optB88-vdW predicts that orthorhombic copper monotelluride has a formation enthalpy of -0.04 eV atom⁻¹. When it is measured, the formation enthalpy is -23.6 kJ/mol (powder, 298 K, emf).
MACE-MPA-0 (a learned potential that was trained on PBE), at its own relaxed structure and not DFT's predicts that olivine-type beryllium aluminate has a formation enthalpy of -2.91 eV atom⁻¹. Experiment gives it a formation enthalpy of -3.4066 eV/atom (chrysoberyl, 298.15 K).
GGA-PBEsol gives η-carbide-type Ti<sub>4</sub>Ni<sub>2</sub>O a formation enthalpy of -1.12 eV atom⁻¹.
GGA-PBE predicts that SrGeO<sub>3</sub> (strontium germanate) (Pm-3m) has a formation enthalpy of -2.16 eV atom⁻¹.
BLYP gives Ba<sub>4</sub>Ag<sub>3</sub>Ge<sub>20</sub> (Pm-3n) a formation enthalpy of -0.24 eV atom⁻¹.
rev-vdW-DF2 predicts that MnPd (Pm-3m) has a formation enthalpy of -0.28 eV atom⁻¹.
LAK predicts that K<sub>2</sub>AgIn<sub>3</sub>Se<sub>6</sub> (C2/c) has a formation enthalpy of -0.97 eV atom⁻¹.
optB88-vdW gives DyCuGe (P63mc) a formation enthalpy of -0.72 eV atom⁻¹.